Calculated properties

## β-gallium mononitride
PET-OMAD-S (machine-learned potential) results
Tr(κ_L)/3 at room temperature: 181.7 W/mK
directionally averaged lattice thermal conductivity at room temperature without isotope scattering: 238.7 W/mK
experiment: GaN (wurtzite, P63mc): thermal conductivity 2.2 W/(cm K) (300 K)

## magnesite (MgCO3) (R-3c), -1.5% uniaxial strain along [1-100]
DFT-r2SCAN results
remark: without LO-TO splitting
maximum zone-center phonon frequency (no LO-TO splitting): 1468 cm-1
experiment: unstrained MgCO3 (R-3c): highest zone-centre phonon 1446 cm⁻¹ (single crystal, Raman)

## CdHg₂ZnS₄ (R3m)
DFT-HSE06 results
computed smallest direct gap: 1.243 eV

## lanthanum scandium oxide (R3̄), at the lattice parameters of LaLuO₃
DFT-PBEsol results
static ε_r: 35.3
experiment: unstrained LaScO3 (Pnma): static permittivity 30 (298 K)

## Ba4SiP (P4/mmm)
DFT-r2SCAN results
crystal density: 4.193 g/cc
average nearest-neighbor distance: 3.379 Å
cell parameter a: 5.550 Å
lattice parameter c: 7.823 Å
average Si-site bond length (8 nearest neighbors): 3.419 Å

## ordered BaS₀.₇₅Se₀.₂₅ (Pm3̄m)
DFT-PBEsol results
average volume per atom: 32.6 Å³/atom

## auric bromide (P1̄), at a pressure of 4.5 GPa
HSE06+D3 results
longest Au bond length in the first coordination shell: 2.470 Å
ΔV/V_0: -22.00 %

## CaCuAl (I4/mmm)
DFT-PBEsol results
min. optical phonon freq. at Γ (imag. as negative): 72.83 cm-1

## LiBaSb (P6₃/mmc)
DFT-PBEsol results
remark: without LO-TO splitting
maximum zone-center phonon frequency (no LO-TO splitting): 334 cm-1

## ordered AlP₀.₅Sb₀.₅ (I4̄2d)
DFT-r2SCAN results
formation energy per atom: -0.47 eV per atom

## HfO2 (C2/m)
TPSSh results
computed energy gap: 5.59 eV
experiment: HfO2 (phase not stated): band gap 5.68 eV

## Nb₂Pt (I4/mcm)
DFT-HSE06 results
remark: without LO-TO splitting
maximum zone-center phonon frequency (no LO-TO splitting): 274 cm-1

## LuCoC2 (Amm2), +1.5% shear strain between [001] and [010]
DFT-HSE06 results
density of states within about 0.2 eV of the Fermi energy: 0.172 states/eV per atom
energy relative to the unstrained structure: 1.232 meV atom⁻¹
shearing stress (τ): 2.324 GPa

## RhAl₃ (Cmcm)
DFT-PBEsol results
average volume per atom: 14.4 Å³/atom

## CdAl₂SeTe₃ (P1), uniaxially strained by -1.5% along [010]
DFT-r2SCAN results
longest Te bond length in the first coordination shell: 2.836 Å
average strain perpendicular to the loading direction: 0.491 %

## beryllium monoxide (Pm3̄n)
HSE06+BSE results
E_b (lowest direct exciton): 0.725 eV
spectral position of the lowest-energy bright exciton: 6.290 eV
589 nm refractive index with excitonic contributions included: 1.663
experiment: BeO (hexagonal, P63mc): refractive index 1.719 (293 K); BeO (wurtzite, P63mc): exciton binding energy 175 meV, or 0.175 eV

## Zr₃SSe₅ (P3m1), at a pressure of 1 GPa
rVV10 results
min. optical phonon freq. at Γ (imag. as negative): 24.84 cm-1

## Ir2RhAl3 (Cmmm), +2% biaxial strain in the (001) plane, other dimensions held
DFT-r2SCAN results
remark: without LO-TO splitting
maximum zone-center phonon frequency (no LO-TO splitting): 340 cm-1

## CuPO₂ (I4̄2d)
optB88-vdW results
formation energy per atom: -0.56 eV per atom

## ordered Cs₀.₂₅K₀.₇₅H (I4/mmm), (001)-plane biaxial strain: +2.4%
DFT-r2SCAN results
remark: without LO-TO splitting
maximum zone-center phonon frequency (no LO-TO splitting): 716 cm-1

## LaCd2 (P6/mmm)
DFT-r2SCAN results
phonon-limited basal-plane resistivity at room temperature: 66.23 micro-ohm cm
c-axis ρ_e-ph at room temperature: 40.62 micro-ohm cm
total EPC strength λ: 0.884
average distance an electron travels between collisions at room temperature: 2.767 nm

## CdBePH (P3m1)
DFT-PBEsol results
remark: without LO-TO splitting
maximum zone-center phonon frequency (no LO-TO splitting): 1335 cm-1

## In₂AlBi₃ (Cm), at the lattice parameters of In₂AlSb₃
DFT (LDA) results
density of states within about 0.2 eV of the Fermi energy: 0.395 states/eV per atom

## In2Al2N3P (Cm)
DFT-r2SCAN results
remark: doubtful: the gap is so narrow that the bands may be crossed or inverted
computed smallest direct gap: 0.097 eV

## silver aluminium diselenide (R3̄m)
MACE-MPA-0 (machine-learned potential) results
average volume per atom: 23.6 Å³/atom
experiment: AgAlSe2 (I-42d): volume 23.83 Å³/atom (diffraction)

## Rb₄AlGa₃Si₂Ge₂ (Imm2)
PET-MAD-S 1.6 (machine-learned potential) results
formation energy per atom: -0.18 eV per atom

## As₄SeS₃Cl₄ (Cm)
SevenNet-0+D3(BJ) (machine-learned potential) results
remark: doubtful: it relaxed to a cell whose proportions differ from the given one's by over 8%
frequency of the highest optical mode at Γ in the computed cell: 326.9 cm-1
excess enthalpy over a mechanical mixture of P21/m AsSCl and P21/m AsSeCl: -6.632 meV atom⁻¹

## Sr₂N₂Cl (C2/c), (001)-plane biaxial strain: -3%
DFT-HSE06 results
average volume per atom: 19.1 Å³/atom

## TiMnRhSn (F4̄3m), at the lattice parameters of TiMnCoSn
DFT (LDA) results
largest on-site spin moment: 0.000 μ_B

## ordered In₀.₈Ga₀.₂Sb (Imm2)
DFT-r2SCAN results
remark: without LO-TO splitting
maximum zone-center phonon frequency (no LO-TO splitting): 202 cm-1

## ScZrRuPt (F4̄3m), ε_biax = +2% in the (001) plane, all other strains zero
PET-OMat-S (machine-learned potential) results
energy relative to the unstrained structure: 13.13 meV atom⁻¹
mean biaxial stress (tension positive): 5.705 GPa

## Zn4AsPN6 (Cm), -1% biaxial strain in the (010) plane
DFT (LDA) results
computed energy gap: 2.25 eV